{"formula": "rock-salt SnTe", "case": "[110] axis strained by +2.4%, remaining dimensions unchanged", "lab value": "unstrained SnTe (Fm-3m): band gap 0.3 eV (0 K)", "xc": "DFT-r2SCAN", "remark": "doubtful: the gap is so narrow that the bands may be crossed or inverted", "computed minimum direct energy gap [eV]": 0.164}
{"formula": "Pb4S3Se", "sg": "C2/m", "xc": "DFT-PBE", "computed minimum direct energy gap [eV]": 0.485}
{"formula": "W2SSe3", "case": "2D slab, uniaxial ΔL/L_0 = -0.8% along the in-plane direction orthogonal to a shortest lattice vector", "xc": "HSE06@PBE", "computed minimum direct energy gap [eV]": 2.101}
{"formula": "MnPSe3", "sg": "C2/m", "case": "lattice parameters set to MnPS3 values", "lab value": "unstrained MnPSe3 (R-3): band gap 2.5 eV", "xc": "DFT-HSE06", "remark": "doubtful: the step to a band edge, which was taken from another method's bands, may not hold here", "computed minimum direct energy gap [eV]": 1.707}
{"formula": "Ba2SnTiO6", "sg": "Fm-3m", "xc": "DFT-PBE", "computed minimum direct energy gap [eV]": 2.893}
{"formula": "alpha-CsPbI3", "sg": "Pm-3m", "xc": "GW (G0W0@PBE)", "computed minimum direct energy gap [eV]": 1.901}
{"formula": "KAgTa2O6", "sg": "R32", "xc": "DFT-PBE", "remark": "doubtful", "computed minimum direct energy gap [eV]": 2.072}
{"formula": "InAl2Sb3", "sg": "P3m1", "xc": "PBE0@PBE", "computed minimum direct energy gap [eV]": 1.756}